Calculated properties

We ran DFT (LDA) on a neutral silicon-site vacancy (V_Si) (site 2 of 4) in orthorhombic ZrTiSi4 in Amm2, No. 38 (30-atom supercell) and found that its average DOS within approximately ±0.4 eV of the Fermi level is 0.298 states/eV per atom.
When the tetragonal LaScSi (100) surface in I4/mmm, No. 139 (6.5 Å thick film) is calculated with DFT-PBE, the mean NN distance is 2.918 Å, the slab thickness between the outermost nuclei is 4.972 Å and the shortest interatomic distance is 2.742 Å.
We ran DFT-PBE on the zincblende SiGe (110) surface (5.9 Å film with H-terminated surfaces) and found that its IP is 4.67 eV.
We ran PET-OMat-S (machine-learned potential) on tetragonal Co2Pd2N in P4/mmm, No. 123 and found that its V/N is 12.1 Å³ per atom.
We ran DFT-PBE on a neutral gold interstitial (Au_i) in cubic Au in Fm-3m, No. 225 (vs. pure elements, 27 atoms/cell) (remark: doubtful: it includes the strain energy of another functional's geometry) and found that its energy of formation is 8.73 eV.
When the rhombohedral HfSiC2 (11-20) surface in R3m, No. 160 (9.9 Å thick film) is calculated with WC, the calculated E_g is 0.75 eV.
When the orthorhombic HfVO4 (010) surface in Cmmm, No. 65 (9.9 Å thick film) is calculated with DFT-r2SCAN, the mean NN distance is 1.933 Å, the slab thickness between the outermost nuclei is 8.922 Å and the shortest interatomic distance is 1.825 Å.
When a neutral gallium-on-aluminum antisite (Ga_Al) in orthorhombic GaAlPSb in Pmm2, No. 25 (32-atom supercell) is calculated with PBE0@PBE, the calculated widest DOS gap near the Fermi level E_F is 1.433 eV and the calculated energy of the lowest unoccupied state relative to the highest occupied state is 1.433 eV.
When a thin (100)-oriented layer of NbSiAs (roughly 10 Å in thickness, outermost As sites occupied by Ga) is calculated with WC, the average DOS within approximately ±0.2 eV of the Fermi level is 0.769 states/eV per atom.
When a (001) film of AgCl (about 11 Å thick) is calculated with DFT (LDA), the electron affinity is 4.90 eV.
When a neutral lanthanum interstitial (La_i) in tetragonal LaPt2Si2 in I4/mmm, No. 139 (vs. pure elements, 25 atoms/cell) is calculated with DFT-PBEsol, the energy of formation is 4.44 eV.
We ran PET-OMat-S (machine-learned potential) on the NaCl-type ScSe (001) surface (8.1 Å thick film) and found that its surface energy γ is 0.26 J/m^2.
When tetragonal La4Au2CuAgAl12 in I4mm, No. 107 is calculated with PET-OMat-S (machine-learned potential), the V/N is 20.8 Å³ per atom.
When corundum-type In2O3 in R-3c, No. 167 is calculated with PBEsol+D3(BJ), the incompressibility is 160 GPa. Measurements on In2O3 (R-3c) find a bulk modulus of 176 GPa (powder, room-temperature X-ray diffraction in a diamond anvil cell).
We ran DFT-PBEsol on the monoclinic HfTiO4 (010) surface in Pc, No. 7 (9.9 Å thick film) and found that its IP is 7.30 eV.
When substitutional aluminum on the silicon site (Al_Si) (site 3 of 3) in trigonal MoSi3C4 in P3m1, No. 156 (1 out of 12) is calculated with r2SCAN+SOC (remark: doubtful: it includes the strain energy of another functional's geometry), the substitution energy is 0.81 eV.